Simulation summary

compound; space group; case; measured; method; result
Sc5Al3N8; Pmmm; -; -; MVS; "calculated maximum gap around the Fermi energy 0.801 eV; calculated occupied-unoccupied gap 0.801 eV"
LiIO3; P3; neutral vacant iodine site, 30-atom supercell; undoped LiIO3 (P63): band gap 4.43 eV (experimental indirect gap at room temperature); r²SCAN; "calculated maximum gap around the Fermi energy 1.913 eV; calculated occupied-unoccupied gap 0.000 eV"
Zn2InAl3O8; P1; Ga substituting for Al (site 3 of 3), 1 in 6; -; PBEsol; "calculated maximum gap around the Fermi energy 1.982 eV; calculated occupied-unoccupied gap 1.982 eV"
alpha-MoO3; Pnma; Gd substituting for Mo, 25% Gd; undoped MoO3 (Pnma): band gap 2.8 eV (powder, diffuse reflectance); DSH; "calculated maximum gap around the Fermi energy 3.034 eV; calculated occupied-unoccupied gap 3.034 eV; total spin magnetic moment of the cell 6 μB; maximum local spin moment 6.937 μB"